Calculated properties

r²SCAN run on Cl4 Mn1 Na2 (space group Pbam, #55) finished: theoretical energy band gap = 3.24 eV
PBEsol run on ordered Hf0.5Ti0.5Se3, two-dimensional structure, in the HfTiS6 lattice finished: density of electronic states g(E) within roughly 0.2 eV on either side of the Fermi level = 0.294 states/eV per atom
SCAN run on H1 P1 Zn2 (space group P-6m2, #187), at 2 GPa (remark: doubtful: the average over energy may be far from the value at the Fermi level itself, and can even change the other way) finished: density of electronic states g(E) within roughly 0.2 eV on either side of the Fermi level = 0.040 states/eV per atom
MACE-MPA-0+D3(BJ) (machine-learned potential) run on O6 Pb1 Sr1 Zr2 (space group Pmm2, #25) finished: softest optical mode frequency at q = 0 (negative if unstable) = 51.37 cm-1
rev-vdW-DF2 run on Mo1 Nb2 Se8 W1 (space group Imm2, #44) finished: density of electronic states g(E) within roughly 0.4 eV on either side of the Fermi level = 0.434 states/eV per atom
SevenNet-l3i5 (machine-learned potential) run on ZrGeO4 (space group P4/mmm) finished: V/N = 10.5 Å^3/atom; vs experimental value: ZrGeO4 (I41/a): volume = 10.41 Å³/atom (diffraction)
PBE run on wurtzite beryllium telluride (space group P63mc, #186), +1.5% (0001) biaxial strain finished: strain energy = 3.901 meV/atom, average in-plane stress (σxx + σyy)/2 (tensile > 0) = 1.988 GPa
PET-OMAD-S (machine-learned potential) run on ordered AlP0.5As0.5 (space group R3m, #160) (remark: without LO-TO splitting) finished: highest Γ-point phonon frequency = 412 cm-1
AM05 run on Sr2NbSnO6 (space group P4/mmm) finished: V/N = 13.8 Å^3/atom
LDA run on Cu1 F1 I2 V1 (space group C2/m, #12) (remark: doubtful: it includes the strain energy of another functional's geometry) finished: ΔEf = -0.85 eV atom⁻¹
PBEsol run on Ca1 Eu1 O6 Ti2 (space group P4/mmm, #123), in the EuSrTi2O6 lattice finished: maximum spin magnetic moment on a single atom = 6.467 μB
r²SCAN run on Al3 In1 O8 Zn2 (space group R-3m, #166), at 12 GPa finished: theoretical energy band gap = 3.76 eV